1. rhombohedral PtAu (R-3m, #166): GGA-PBEsol density of states N(E) averaged over approximately E_F ± 0.2 eV 0.604 states/eV per atom, mean Fermi velocity ⟨v_F⟩ 6.330 10⁵ m/s, free-carrier plasma energy averaged over all directions 6.800 eV, free-carrier plasma energy in the ab plane 7.128 eV, bare c-axis plasma frequency ω_p,c 6.093 eV, orientation-averaged ρλ product 8.412 10⁻¹⁶ Ω m²
2. hexagonal ScAg₂Zn₃ (P6/mmm, #191), on the lattice of ScPd2Zn3: vdW-DF-C09 density of states N(E) averaged over approximately E_F ± 0.2 eV 0.436 states/eV per atom
3. trigonal SrRuIrSe₆ (P312, #149): HSE density of states N(E) averaged over approximately E_F ± 0.2 eV 0.219 states/eV per atom
4. rhombohedral Ca₂AuZn₃ (R-3m, #166): GGA-PBEsol density of states N(E) averaged over approximately E_F ± 0.2 eV 0.514 states/eV per atom, G_Hill 31.68 GPa, E_VRH 81.86 GPa, C11 107.8 GPa, C12 43.63 GPa, C13 43.96 GPa
5. tetragonal TaAu₄ (I4/m, #87): PBEsol+SOC density of states N(E) averaged over approximately E_F ± 0.2 eV 0.717 states/eV per atom
6. C54 TiSi2 (Fddd), -0.8% biaxial strain in the (100) plane: r²SCAN density of states N(E) averaged over approximately E_F ± 0.2 eV 0.337 states/eV per atom, free-carrier plasma energy averaged over all directions 5.326 eV, orientation-averaged ρλ product 12.26 10⁻¹⁶ Ω m², strain energy per atom 2.156 meV atom⁻¹, average in-plane normal stress (+ tensile, − compressive) -3.210 GPa; vs lab value: unstrained TiSi2 (Fddd): plasma energy = 4.2 eV (Drude fit to optical constants)
7. monoclinic GaIn₃As₄ (P2/m, #10): HSEsol density of states N(E) averaged over approximately E_F ± 0.2 eV 0.272 states/eV per atom
8. Ag5Pd (P-62m), on the lattice of Ag5In: r²SCAN density of states N(E) averaged over approximately E_F ± 0.2 eV 0.269 states/eV per atom
9. monoclinic Pt₃GeSi₂ (Cm, #8), on the lattice of Pt3PdSi2: GGA-PBEsol density of states N(E) averaged over approximately E_F ± 0.2 eV 0.365 states/eV per atom, free-carrier plasma energy averaged over all directions 6.162 eV, orientation-averaged ρλ product 10.72 10⁻¹⁶ Ω m²
10. CoBiTe (Pmn21): GGA-PBEsol density of states N(E) averaged over approximately E_F ± 0.2 eV 0.455 states/eV per atom
11. hexagonal Zr₄N₂SbS (P-6m2, #187): LDA density of states N(E) averaged over approximately E_F ± 0.2 eV 0.386 states/eV per atom
12. CuMnAs (P4/nmm), -3% biaxial strain in the (001) plane: PBEsol+SOC (remark: not the ground state) density of states N(E) averaged over approximately E_F ± 0.2 eV 0.672 states/eV per atom, highest spin magnetic moment among all atomic sites 2.424 μ_B, largest magnitude of the atomic orbital moment μ_L 0.013 μ_B; vs lab value: CuMnAs (tetragonal Cu2Sb type, P4/nmm): ordered moment = 3.6 μB (film, for Mn, 300 K, neutron diffraction)
13. tetragonal Hf₄GaPb (I422, #97), on the lattice of Hf4AlPb: r²SCAN density of states N(E) averaged over approximately E_F ± 0.2 eV 0.555 states/eV per atom
14. tetragonal V₃Zn (P4/mmm, #123): BEEF-vdW density of states N(E) averaged over approximately E_F ± 0.2 eV 0.980 states/eV per atom, mean Fermi velocity ⟨v_F⟩ 2.564 10⁵ m/s
15. BaRhGa (P4/nmm): GGA-PBEsol density of states N(E) averaged over approximately E_F ± 0.2 eV 0.385 states/eV per atom, G_Hill 17.36 GPa, E_VRH 43.21 GPa, C11 91.81 GPa, C12 35.05 GPa, C13 13.82 GPa
16. 1T-TiS₂, -1% uniaxial strain along [11-20]: LDA density of states N(E) averaged over approximately E_F ± 0.2 eV 0.240 states/eV per atom, mean Fermi velocity ⟨v_F⟩ 3.954 10⁵ m/s, strain energy per atom 0.883 meV atom⁻¹, uniaxial normal stress (compression negative) -1.563 GPa
17. Cu5Ge (R32), +2.4% biaxial strain in the (0001) plane: HSE density of states N(E) averaged over approximately E_F ± 0.2 eV 0.257 states/eV per atom, strain energy per atom 10.49 meV atom⁻¹, average in-plane normal stress (+ tensile, − compressive) 4.776 GPa
18. trigonal BaMgHg₂Al₂ (P-3m1, #164), on the lattice of BaMgAu2Al2: LDA density of states N(E) averaged over approximately E_F ± 0.2 eV 0.417 states/eV per atom
19. ThCr2Si2-type LaPd₂As₂, on the lattice of CaPd2As2: r²SCAN density of states N(E) averaged over approximately E_F ± 0.2 eV 0.296 states/eV per atom
20. PtAl4Sn (P4/mmm): HSE density of states N(E) averaged over approximately E_F ± 0.2 eV 0.201 states/eV per atom, G_Hill 39.59 GPa, E_VRH 104.0 GPa, C11 172.9 GPa, C12 47.28 GPa, C13 64.31 GPa
21. trigonal BaLaCu₂Zn₂ (P-3m1, #164): r2SCAN+SOC density of states N(E) averaged over approximately E_F ± 0.2 eV 0.646 states/eV per atom
22. tetragonal CaLaPrZn (I4/mmm, #139): HSE density of states N(E) averaged over approximately E_F ± 0.2 eV 0.768 states/eV per atom, spin polarization near the Fermi level 6.19 %, highest spin magnetic moment among all atomic sites 2.080 μ_B
23. rhombohedral Al₃B₂P₃N₂ (R3m, #160): rMS-RPBEl density of states N(E) averaged over approximately E_F ± 0.2 eV 0.097 states/eV per atom
24. orthorhombic HfNbN₂ (Pmmn, #59): GGA-PBEsol density of states N(E) averaged over approximately E_F ± 0.2 eV 0.375 states/eV per atom
25. monoclinic Sn₂Cd₂STe₂Se (Pm, #6), on the lattice of Sn2Ge2STe2Se: HSE density of states N(E) averaged over approximately E_F ± 0.2 eV 0.070 states/eV per atom
26. rhombohedral Ga₂AsBi (R3m, #160), on the lattice of Ga2AsSb: revTPSS density of states N(E) averaged over approximately E_F ± 0.2 eV 0.086 states/eV per atom
27. orthorhombic CaScZn₄ (Pmmm, #47), -2% biaxial strain in the (001) plane: GGA-PBEsol density of states N(E) averaged over approximately E_F ± 0.2 eV 0.568 states/eV per atom, strain energy per atom 6.210 meV atom⁻¹, average in-plane normal stress (+ tensile, − compressive) -2.763 GPa
28. tetragonal TaIr₂Cu (I4/mmm, #139): TM density of states N(E) averaged over approximately E_F ± 0.2 eV 0.516 states/eV per atom, mean Fermi velocity ⟨v_F⟩ 5.350 10⁵ m/s
29. orthorhombic TaMo₅ (Cmmm, #65): WC density of states N(E) averaged over approximately E_F ± 0.2 eV 0.523 states/eV per atom
30. tetragonal LiIn₃ (I4/mmm, #139): WC density of states N(E) averaged over approximately E_F ± 0.2 eV 0.361 states/eV per atom, mean Fermi velocity ⟨v_F⟩ 11.49 10⁵ m/s
31. tetragonal BaRuZnGe₂ (I-4m2, #119): GGA-PBEsol density of states N(E) averaged over approximately E_F ± 0.2 eV 0.596 states/eV per atom, G_Hill 29.80 GPa, E_VRH 77.06 GPa, C11 124.5 GPa, C12 44.84 GPa, C13 48.42 GPa
32. hexagonal YPdAl: r²SCAN (remark: doubtful: the average over energy may be far from the value at the Fermi level itself, and can even change the other way) density of states N(E) averaged over approximately E_F ± 0.2 eV 0.635 states/eV per atom